First-principles data

compound & space group & case & experimental value & method & remark & result \\
\hline
Al2LaZn3 & P6/mmm & - & - & PBEsol & - & ρλ figure of merit for basal-plane transport 12.41 10⁻¹⁶ Ω m²; ρ_0 × λ (∥ c) 12.80 10⁻¹⁶ Ω m²; ν_H 0.245; polycrystalline P-wave velocity 4.867 km/s; polycrystalline transverse sound velocity 2.828 km/s; Debye characteristic temperature from elastic data 355.2 K \\
CSi9 & I-4 & - & - & LDA & - & hole effective mass (harmonic mean over directions) 0.361 mₑ \\
NbWMoFe & Imm2 & - & - & r2SCAN & - & density of states N(E) averaged over approximately E_F ± 0.4 eV 0.705 states/eV per atom; spin polarisation in the vicinity of the Fermi level 21.78 %; highest Γ-point phonon frequency of the simulation cell 251.6 cm^-1; largest single-site spin moment (m_max) 2.428 μ_B \\
BaPbLu4O8 & Amm2 & biaxially strained by +1.5% in the (001) plane & - & HSE06 & - & calculated electronic band gap 4.14 eV \\
Ga2SnI6 & R3 & - & - & r2SCAN+D3(BJ) & doubtful & conduction-band effective mass 0.88 mₑ \\
Ca2Al2In & Immm & in the unit cell of Ca2Zn2In & - & PBEsol & - & room-temperature resistivity 27.3 μΩ·cm \\
Ba2MgCdAu4Zn2 & C222 & - & - & PBEsol & - & average nearest-neighbor distance around Cd (CN = 4) 2.766 angstrom \\
NaInS2 & P-3m1 & - & NaInS2 (rhombohedral layered, R-3m): highest zone-centre phonon 293 cm⁻¹ (film, 300 K, Raman) & WC & without LO-TO splitting & maximum zone-center phonon frequency (no LO-TO splitting) 281 cm^-1 \\